DFT results

Q: What does HSE06 hybrid DFT give for HfThF8 (I-4m2)?
A: The theoretical minimum vertical band gap is 9.293 eV.

Task: estimate the TPSSh result for ordered Mg0.75Cd0.25Se (Cmmm) (at the lattice parameters of Mg3ZnSe4).
Answer: theoretical minimum vertical band gap 1.766 eV

Task: estimate the HSE06+D3(BJ) result for beta-GaS (P63/mmc) (+1.5% uniaxial deformation along [0001]).
Answer: theoretical minimum vertical band gap 2.873 eV
In the lab, unstrained GaS (P63/mmc) shows a smallest direct gap of 2.8 eV (298 K, approximate one-photon absorption edge).

Q: What does DD-r2SCANH give for Rb3ClBr2 (P-3m1)?
A: The theoretical minimum vertical band gap is 7.527 eV.

Task: estimate the HSE06 hybrid DFT result for NaBaLaCl6 (P3) (on the lattice of NaBaLaBr6).
Answer: theoretical minimum vertical band gap 6.033 eV

Task: estimate the mBEEF result for ordered Ga0.625Sc0.375N (P3m1) (at the lattice parameters of Ga5Al3N8).
Answer: theoretical minimum vertical band gap 3.391 eV

Task: estimate the GGA-PBEsol result for Cs1 N2 P1 (Fd-3m).
Answer: theoretical minimum vertical band gap 2.762 eV

Task: estimate the r2SCAN meta-GGA result for Li5TaO5 (C2/m).
Answer: theoretical minimum vertical band gap 4.420 eV

Q: What does HISS+SOC give for Sr2CN2BrI (Cm)?
A: The theoretical minimum vertical band gap is 5.626 eV.

Q: What does DSH give for zinc blende MgTe (-1% uniaxial deformation along [110])?
A: The theoretical minimum vertical band gap is 3.683 eV.
Measurements on unstrained MgTe (F-43m) find a band gap of 3.5 eV (quoted in the Experimental column of Table 1).

Task: estimate the GGA-PBEsol result for B4CO4 (I-4).
Answer: theoretical minimum vertical band gap 5.586 eV

Task: estimate the r2SCAN meta-GGA result for Ag2 Ca1 Cl4 (C2/m).
Answer: theoretical minimum vertical band gap 2.914 eV

Task: estimate the HSE06 hybrid DFT result for Ca3 Ga2 O6 (I4/mmm) (6 GPa).
Answer: theoretical minimum vertical band gap 4.410 eV

Q: What does HISS give for ordered GaP0.6Sb0.4 (R3m)?
A: The theoretical minimum vertical band gap is 0.787 eV.

Task: estimate the DD-PBE0 result for double perovskite Sr2AlTaO6 (Fm-3m) (at 2 GPa).
Answer: theoretical minimum vertical band gap 5.769 eV

Task: estimate the DD-RSH-CAM+SOC result for Lu2 Mg1 O6 Ti1 (R-3).
Answer: theoretical minimum vertical band gap 6.668 eV

Task: estimate the TASK result for ordered Ba0.5Sr1.5MgAs2 (Cm) (+0.75% uniaxial deformation along [001]).
Answer: theoretical minimum vertical band gap 2.396 eV

Q: What does GW (G₀W₀@r2SCAN) give for Al3 As2 N1 (I-4m2) (+4.5% (001) biaxial strain)?
A: The theoretical minimum vertical band gap is 1.782 eV.

Task: estimate the HSE06 hybrid DFT result for Li1 Mg1 Na1 Se2 (I-4m2).
Answer: theoretical minimum vertical band gap 3.038 eV

Task: estimate the HSE06 hybrid DFT result for CdHgSTe (Pmm2).
Answer: theoretical minimum vertical band gap 0.579 eV, reciprocal of the direction-averaged inverse hole effective mass 0.155 m_e, shear modulus (VRH average) 15.46 GPa, Young's modulus E in the Hill approximation 41.88 GPa, Poisson's ratio from the Hill-averaged bulk and shear moduli 0.354 and longitudinal wave speed cL in a polycrystal 3.252 km s⁻¹

Task: estimate the DD-RSH-CAM result for ordered Sc0.25Ga0.25Al0.5N (Cm) (uniaxial strain ∥ [001]: -3%, transverse dimensions constant).
Answer: theoretical minimum vertical band gap 5.346 eV

Task: estimate the r2SCAN meta-GGA result for ordered LiCl0.5I0.5 (I-42d).
Answer: theoretical minimum vertical band gap 5.091 eV

Task: estimate the N12-SX result for Cs1 N2 Ta1 (Fd-3m) (at the lattice parameters of CsVN2).
Answer: theoretical minimum vertical band gap 4.084 eV

Q: What does HSE06 hybrid DFT give for Ag1 Cu1 In2 Se4 (I-4) (applied [001]–[100] shear of +1.5%)?
A: The theoretical minimum vertical band gap is 0.839 eV, the E(ε) − E(0) is 0.506 meV/atom and the shear component of the stress tensor is 0.405 GPa.
Experiment gives Ag1 Cu1 In2 Se4 (alloy, I-42d) a band gap of 1.09 eV (film, 300 K, optical transmission).